{"compound": "Mo1 Nb3 W1", "space_group": "Cmcm", "method": "r2SCAN", "density of electronic states g(E) within roughly 0.4 eV on either side of the Fermi level [states/eV per atom]": 0.856, "max. Γ phonon freq. (computed cell) [1/cm]": 243.8, "E_mix (ref. Nb₃Mo₂ and Nb₃W₂, both I4/mmm) [meV atom⁻¹]": 1.316}
{"compound": "C11b Ti₂Pd", "observed": "volume = 16.00 Å³/atom (diffraction)", "method": "HSE06", "volume per atom [Å^3/atom]": 15.9}
{"compound": "Ca1 Cl1 Na1 S1", "space_group": "R3m", "method": "r2SCAN+rVV10", "remark": "without LO-TO splitting", "highest Γ-point phonon frequency [1/cm]": 290}
{"compound": "Ir1 La1 Sb1", "space_group": "P6₃/mmc", "system": "fixed LaNiSb cell", "method": "HSE06", "calculated E_gap [eV]": 0.00}
{"compound": "Ga1 Pt2 Zr1", "space_group": "P6₃/mmc", "method": "HSE06", "volume per atom [Å^3/atom]": 17.1}
{"compound": "Al1 B4 N3 P2", "space_group": "Imm2", "method": "optB88-vdW", "calculated direct band gap [eV]": 1.245}
{"compound": "La2Hf2O7", "space_group": "C2/m", "method": "PBEsol", "K0 [GPa]": 108}
{"compound": "S2 Se2 Sn1 Ti1", "space_group": "P-3m1", "method": "HSE06+D3(BJ)", "me* [m_0]": 0.64}
{"compound": "Co1 Ga1 Ni2", "space_group": "F-43m", "method": "PBEsol+DMFT", "calculated E_gap [eV]": 0.00}
{"compound": "AgPdZn2", "space_group": "P4/mmm", "method": "HSE06", "remark": "doubtful", "average band velocity magnitude at EF [10⁵ m/s]": 10.72}
{"compound": "Cu1 In1 Se4 Si1", "space_group": "I-4", "method": "TPSS", "volume per atom [Å^3/atom]": 25.7}
{"compound": "Pb2 S1 Se1 Sn1 Te1", "space_group": "Amm2", "method": "PBEsol", "max. Γ phonon freq. (computed cell) [1/cm]": 179.2, "harmonic mean of the directional hole effective masses [m_0]": 0.438}
{"compound": "KNaAsH", "space_group": "P3m1", "method": "vdW-DF2", "me* [m_0]": 0.17}
{"compound": "ordered Mg₀.₅Hg₀.₂₅Zn₀.₂₅S", "space_group": "P3m1", "method": "PET-OMat-S (machine-learned potential)", "elastic stiffness coefficient c44 [GPa]": 18.00, "Voigt-Reuss-Hill Poisson ratio ν_VRH": 0.339, "vL (polycrystal) [km/s]": 4.589, "polycrystalline shear wave velocity [km/s]": 2.265, "θD^el [K]": 265.1}
{"compound": "Ga2 In2 N3 Sb1", "space_group": "R3m", "system": "at a pressure of 8 GPa", "method": "PET-OMat-S (machine-learned potential)", "remark": "without LO-TO splitting", "highest Γ-point phonon frequency [1/cm]": 624}
{"compound": "AlB2N2P", "space_group": "I-4m2", "system": "+3% uniaxial strain along [110]", "method": "PBEsol", "lowest zone-center optical phonon frequency (negative if imaginary) [1/cm]": 270.9, "average lattice thermal conductivity at 300 K [W/m-K]": 39.24, "lattice contribution to the thermal conductivity normal to the c axis at 300 K [W/m-K]": 44.83, "Tr(κL)/3 at 300 K with zero isotopic mass variance [W/m-K]": 40.12}
{"compound": "L12 Ni₃Sn", "space_group": "Pm-3m", "system": "under biaxial strain of +3% in the (001) plane, other dimensions fixed", "method": "HSE06", "remark": "without LO-TO splitting", "highest Γ-point phonon frequency [1/cm]": 227}
{"compound": "Co2 In2 Sr1", "space_group": "I4/mmm", "method": "LDA", "density of electronic states g(E) within roughly 0.2 eV on either side of the Fermi level [states/eV per atom]": 0.853}
{"compound": "MgLaCu2Zn2", "space_group": "P-3m1", "method": "r2SCAN", "remark": "without LO-TO splitting", "highest Γ-point phonon frequency [1/cm]": 252}
{"compound": "B19 MoRh", "space_group": "Pmma", "system": "-1.2% uniaxial strain along [010]", "method": "PBEsol", "volume per atom [Å^3/atom]": 14.1}
{"compound": "Mg3 Mn1 Se4", "space_group": "P-42m", "method": "PBEsol", "volume per atom [Å^3/atom]": 25.6}
{"compound": "In2 Ni3 W1", "space_group": "P4/mmm", "method": "r2SCAN", "formation enthalpy [eV atom⁻¹]": 0.03}
{"compound": "CaY2Al9", "space_group": "R-3m", "method": "LDA", "volume per atom [Å^3/atom]": 19.1}
{"compound": "P2 Ru3", "space_group": "P-3m1", "method": "MS0", "density of electronic states g(E) within roughly 0.2 eV on either side of the Fermi level [states/eV per atom]": 0.489}
{"compound": "Bi2 Ge1 Sb2 Te7", "space_group": "P-3m1", "method": "LDA", "harmonic mean of the directional hole effective masses [m_0]": 0.114}
{"compound": "Au2 Cu2 Mg2 Sc1 Zr1", "space_group": "P-4m2", "method": "PET-OMat-S (machine-learned potential)", "K0 [GPa]": 97}
{"compound": "NaZnBi", "space_group": "P63mc", "method": "PET-OMat-S (machine-learned potential)", "elastic stiffness coefficient c44 [GPa]": 20.51, "Voigt-Reuss-Hill Poisson ratio ν_VRH": 0.264, "vL (polycrystal) [km/s]": 2.964, "polycrystalline shear wave velocity [km/s]": 1.678, "θD^el [K]": 188.4}
{"compound": "O3 Sr2 Zn1", "space_group": "Immm", "method": "r2SCAN", "remark": "without LO-TO splitting", "highest Γ-point phonon frequency [1/cm]": 532}
{"compound": "L12 CrPd₃", "system": "+2.25% shear deformation between [110] and [001]", "method": "r2SCAN", "remark": "not the ground state", "lowest zone-center optical phonon frequency (negative if imaginary) [1/cm]": 135.5}
{"compound": "Ta3W3N4", "space_group": "P4mm", "method": "WC", "density of electronic states g(E) within roughly 0.2 eV on either side of the Fermi level [states/eV per atom]": 0.285}
{"compound": "Hf2 Mo2 V1", "space_group": "R-3m", "method": "r2SCAN", "lowest zone-center optical phonon frequency (negative if imaginary) [1/cm]": 119.8}
{"compound": "La1 Nb1 O6 Zr1", "space_group": "P312", "method": "PBEsol", "lowest zone-center optical phonon frequency (negative if imaginary) [1/cm]": 63.50, "relative permittivity εr (electronic contribution, averaged over directions)": 4.799, "directionally averaged long-wavelength refractive index": 2.191, "birefringence Δn (ne − no)": -0.216}